First-principles data

At the LDA level, 1T-HfSe2 [P-3m1] (+1.5% uniaxial strain along [1-100]) shows an elastic strain energy of 1.962 meV/atom and a uniaxial tensile stress (negative in compression) of 1.837 GPa.
According to r2SCAN, NbV2Sn6 [C222] has a net spin moment of 0.33 μ_B/atom.
According to PET-OMat-S (machine-learned potential), orthorhombic Ir10TiTa [#47] (under biaxial strain of -2% in the (001) plane) has an elastic strain energy of 19.84 meV/atom and an average in-plane stress (σxx + σyy)/2 (tensile > 0) of -11.19 GPa.
According to PBEsol, CoCu2 [P-3m1] has a near-Fermi-level density of states (DOS, window half-width ≈ 0.2 eV) of 0.775 states/eV per atom, an average Fermi velocity of 3.952 10⁵ m/s, a spin polarization near the Fermi level of -54.71 % and a maximum local spin moment of 1.534 μB.
According to LDA, rhombohedral ZnYPSe [#166] (remark: doubtful: it includes the strain energy of another functional's geometry) has a formation energy per atom of -1.09 eV atom⁻¹.
At the HSE06 level, orthorhombic Hg2Zn3S4Te [#44] shows a theoretical Eg^dir of 0.900 eV.
At the r²SCAN+SOC level, monoclinic Ir2PtCoGe2Si6 [#6] (under biaxial strain of -1% in the (001) plane) shows an average volume per atom of 15.1 Å^3/atom.
According to r2SCAN, monoclinic OsK2O2F4 [#12] has a theoretical bandgap of 1.71 eV.
At the r2SCAN level, monoclinic Ba2Ca2Hg2AsPBi2 [#8] shows an average volume per atom of 31.3 Å^3/atom.
At the PBEsol level, monoclinic Al2Ca3P4 [#15] shows an elastic Debye temperature θD of 454.2 K.
At the r2SCAN level, cubic BiAgSrBa [#216] (remark: doubtful: the gap is so narrow that the bands may be inverted) shows an effective mass of electrons of 0.14 m_0.
At the PBEsol level, monoclinic cuprous ferrite [#12] (under biaxial strain of +2.4% in the (001) plane) shows a lattice parameter along the a axis of 5.410 Å, a length of lattice vector b of 2.979 Å, a length of lattice vector c of 5.899 Å, a crystal density of 5.558 g/cc, a ⟨dNN⟩ of 1.857 Å and a minimum first-shell distance around O of 1.810 Å. When CuFeO2 (C2/m) is measured, b = 3.04 Å (4 K, neutron powder diffraction, on the paper's own axes). When unstrained CuFeO2 (delafossite, R-3m) is measured, the density is 5.52 g/cm³ (calculated from cell of artificial material, X-ray density).
According to r2SCAN, tetragonal Co5Mn4 [#139] (+2.4% strain applied along the [100] axis) has a net spin moment of 2.54 μ_B/atom.
According to HSE06, tetragonal GaRh2U2 [#127] has a net spin moment of 0.82 μ_B/atom.
According to vdW-DF2, tetragonal Co4HfGe6 [#121] (-0.5% strain applied along the [110] axis) has a theoretical bandgap of 0.00 eV.
According to vdW-DF-C09, CuNiO2 [R-3m] (on the lattice of CuFeO2) (remark: doubtful: a control may not isolate what it is meant to, or may not be quite as described) has a theoretical bandgap of 0.00 eV. In the lab, CuNiO2 (phase not stated) shows a band gap of 2.4 eV (sol-gel film on p-Si).